Crystal, Space group, System, Functional, Remark, Volume [Å³/atom], experiment
3C-silicon carbide, -, +3% uniaxial strain along [110], r2SCAN meta-GGA, -, 10.6, unstrained SiC (F-43m): volume = 10.35 Å³/atom (diffraction)
AlGa4As5, I-4, -, DFT (PBEsol), -, 22.7, -
AlNbRu6, P4/mmm, +2.4% biaxial strain in the (001) plane, r2SCAN meta-GGA, -, 14.3, -
ZrTa3Si4, #6, -, DFT (PBE), -, 16.0, -
HfZrTi2O8, #35, -, PET-MAD-S 1.6 (machine-learned potential), -, 11.5, -
Cu4O3, I41/amd, -, MACE-MPA-0 (machine-learned potential), -, 12.3, volume = 12.09 Å³/atom (diffraction)
BiPb, #166, -, DFT (PBEsol), -, 32.7, -
gallium arsenide, -, -2.4% biaxial strain in the (001) plane, Tersoff (force field), -, 21.9, unstrained GaAs (F-43m): volume = 22.59 Å³/atom (diffraction)
Hf2RuNi, #123, +1% biaxial strain in the (001) plane, DFT (PBE), -, 16.9, -
Pd2AuBi, Fm-3m, -, vdW-DF-cx, -, 18.2, -
1T-niobium diselenide, #164, -, PBE+D2, -, 21.9, NbSe2 (P-6m2): volume = 22.24 Å³/atom (diffraction)
Pb2TiVO6, #123, -, SevenNet-l3i5 (machine-learned potential), -, 12.4, -
YSeH, P-6m2, +2.4% uniaxial strain along [11-20], DFT (PBEsol), -, 16.2, -
Al4P2BiSb, #25, -, DFT (PBEsol), -, 25.0, -
Co3AlB, Pm-3m, -, DFT-LDA, doubtful, 10.1, -
monoclinic zirconia, -, at 8 GPa, DFT (PBEsol), -, 11.0, ZrO2 (P21/c) at ambient pressure: volume = 11.70 Å³/atom (diffraction)
TiCo6Ge3Si3, #156, -, DFT (PBEsol), -, 11.9, -
Ca2H2ClBr, #99, -3% biaxial strain in the (001) plane, r2SCAN+D3(BJ), -, 17.6, -
CoIrAl2, P4/mmm, -, DFT (PBEsol), -, 12.4, -
Zn3BiPAs2, #187, -, DFT-LDA, -, 25.3, -
boron phosphide, #187, started as P-6m2, DFT-LDA, -, 15.5, BP (F-43m): volume = 11.68 Å³/atom (diffraction)
B3PAsSb, P3m1, -, DFT (PBE), -, 14.7, -
NaNCO, #160, +2.4% uniaxial strain along [0001], DFT (PBE), -, 15.0, unstrained NaNCO (R3m): volume = 13.93 Å³/atom (diffraction)
Ga2NAs, P-4m2, -, DFT (PBE), -, 17.1, -
Ni4MnAl3, #229, -, SevenNet-0 (machine-learned potential), -, 12.1, -
HfNbAlC, #187, -, DFT (PBE), -, 15.5, -
hexagonal copper(II) selenide, -, +1.2% biaxial strain in the (0001) plane, PET-OMAD-S (machine-learned potential), -, 19.7, unstrained CuSe (P63/mmc): volume = 19.31 Å³/atom (diffraction)
In2CO, #187, -, DFT (PBE), -, 15.8, -
MnCoB, Fmmm, -, DFT (PBE), -, 8.9, -
Be12Ti, I4/mmm, -, MACE-MPA-0 (machine-learned potential), -, 8.5, -
ZrGeTiSiS8, #119, at 10 GPa, MACE-MPA-0 (machine-learned potential), -, 19.7, -
Bi2O2Se, I4/mmm, +4.5% uniaxial strain along [001], PBE+D3(BJ), -, 19.3, unstrained Bi2O2Se (I4/mmm): volume = 18.49 Å³/atom (diffraction)